crystal; symmetry; functional; enthalpy of formation [eV/atom]; experiment
SrZnO2; I-42d; r2SCAN meta-GGA; -2.2; -
GaZnEuO4; R3m; r2SCAN meta-GGA; -2.3; -
GaPtSe3; P3m1; r²SCAN+rVV10; -0.5; -
PH5F2; P-421m; r2SCAN meta-GGA; -0.9; -
monoclinic silver orthovanadate; -; r²SCAN+rVV10; -1.3; -
Ag3Nd2Rb3O6; R-3; r2SCAN meta-GGA; -1.8; -
InNi2La2H5; P4/mbm; r2SCAN meta-GGA; -0.4; -
Re7B3; P63mc; DFT (PBE); -0.2; -
UReCN; Pnma; r2SCAN meta-GGA; -0.6; -
LaIr2Al2; I4/mmm; r2SCAN meta-GGA; -0.9; -
zinc telluride; Pm-3n; r²SCAN+rVV10; -0.3; ZnTe (F-43m): formation enthalpy = -119.2 kJ/mol (experimental value from handbooks)
AlMnLa; P4/nmm; r2SCAN meta-GGA; -0.3; -